First-principles data

compound & space group & system & theory & remark & result & measured \\
\hline
CuTi intermetallic & #221 & on the lattice of CuHf & PET-OMat-S (machine-learned potential) & - & bulk modulus 69 GPa & - \\
Mo3TaS7Te & Pm & - & rev-vdW-DF2 & - & volume 19.1 Å³/atom & - \\
β-Al2TiO5 & Cmcm & - & PBEsol & - & transverse speed of sound in a polycrystal 5.168 km/s; elastic Debye temperature 791.6 K & - \\
Co2Pt7 & P-31m & - & r2SCAN+SOC & - & net moment 0.69 μB/atom & - \\
copper zinc gallium selenide (CuZnGaSe3) & #9 & - & PBEsol & doubtful: the gap is so narrow that the bands may be inverted & mean electron mass 0.04 m_e & - \\
titanium vanadium sulfide (TiVS2) & #149 & - & r2SCAN-L & - & density of states within about 0.4 eV of the Fermi level 0.779 states/eV per atom & - \\
In2Ga2ZnCuO8 & #6 & -1% uniaxial strain along [010] & r2SCAN & - & net moment 0.07 μB/atom & - \\
Fe5Co2Ni intermetallic & #35 & -2% uniaxial strain along [100] & PET-OMat-S (machine-learned potential) & - & energy relative to the unstrained cell 1.060 meV/atom; uniaxial stress, positive in tension -1.545 GPa & - \\
SrTlO6I & #149 & - & r2SCAN & - & mean electron mass 0.44 m_e & - \\
Sr3Mg3SeTeS4 & #5 & - & HSE06 & - & energy of formation -1.73 eV/atom & - \\
CaZnAsI & R-3m & +3.6% shear strain between [1-100] and [0001] & r2SCAN+D4 & - & mean electron mass 0.15 m_e & - \\
CoNi2Ag3Al6 intermetallic & #6 & - & HSE06 & - & density of states within about 0.4 eV of the Fermi level 0.209 states/eV per atom; spin polarisation near the Fermi level -9.85 %; largest spin moment on one atom 1.396 μB & - \\
TiMnPd6 & P4/mmm & at 10 GPa & r2SCAN & - & elastic constant C13 197.7 GPa; elastic constant C33 289.2 GPa; elastic constant C44 125.2 GPa; largest spin moment on one atom 4.205 μB; Poisson's ratio (Hill average) 0.335; longitudinal speed of sound in a polycrystal 5.573 km/s & - \\
quaternary Heusler CrFeCoGe & F-43m & +1.6% biaxial strain in the (001) plane & PBEsol & - & net moment 0.75 μB/atom & unstrained CrFeCoGe (F-43m): saturation moment per atom = 0.75 μB (polycrystal, 5 K, M(H) in a PPMS) \\
scandium gold vanadium oxide (ScAuV2O7) & #5 & - & DD-r2SCANH & - & calculated band gap 3.56 eV & - \\
rock-salt ZnO & Fm-3m & -0.5% uniaxial strain along [111] & PBEsol+D3(BJ) & - & calculated smallest direct gap 2.460 eV & unstrained ZnO (P63mc): band gap = 3.2 eV (bulk) \\